First-principles data

DFT (r2SCAN) predicts that SrNiPdBi2 (P21/m) has a permittivity at 633 nm (ε1) of -4.4 and a permittivity at 633 nm (ε2) of 7.6.
DFT (r2SCAN) predicts that CaNbF6 (P-1) has a nearest neighbours (Nb–F) of 1.98 Å and a nearest neighbours (Ca–F) of 2.25 Å.
DFT (r2SCAN) predicts that MgZr6N (P-1) has a width of hyperbolic range of 0.00 eV and a mean interband ε2 from 800 to 2500 nm of 43.
r²SCAN+U gives Ba2PdPuO6 (R-3) a volume of 15 Å³/atom.
DFT (r2SCAN) predicts that MgGeSiO5 (C2/c) has a hole mass (normal to the bc plane) of 1.4 m_e, a hole mass (along c) of 5.0 m_e and a hole mass (along b) of 21 m_e.
DFT (r2SCAN) gives LaMg2Ga2 (P4/mmm) a mean Bader charge (La) of 1.40 e, a mean Bader charge (Mg) of 1.29 e and a mean Bader charge (Ga) of -1.98 e.
DFT (r2SCAN) predicts that GdS2 (P21/c) has a mean spins with what they induce (Gd) of 7 μB.
DFT (r2SCAN) predicts that Cu12AuGa3 (P4/mmm) has a mean Bader basin volume (Cu) of 11.8 Å³, a mean Bader basin volume (Au) of 18.0 Å³ and a mean Bader basin volume (Ga) of 12.8 Å³.
r²SCAN+rVV10 gives Cd(C4H3N2Cl)2(SCN)2 (P-1) a volume of 14 Å³/atom. Measurements on Cd(C4H3N2Cl)2(SCN)2 (P-1) find a volume of 15.03 Å³/atom (293 K, diffraction).
r²SCAN+rVV10 gives C24H32N6NiO12 (P-1) an effective density of valence states at 300 K of 2.5e+20 per cm³, a distance to the next valence band of its spin of 0.09 eV and a distance to the valence top of the other spin of 0.34 eV.
r²SCAN+rVV10 predicts that InSCl (P21/c) has a bulk over shear modulus of 1.88, a longitudinal sound speed of 3.36 km/s, a transverse sound speed of 1.87 km/s, a mean sound speed of 2.09 km/s, a Debye temperature of 214 K and a minimum lattice thermal conductivity of 0.47 W/(m K).
DFT (r2SCAN) gives MgIr2Al (P4/mmm) a permittivity at 633 nm (ε1) of 2.1 and a permittivity at 633 nm (ε2) of 11.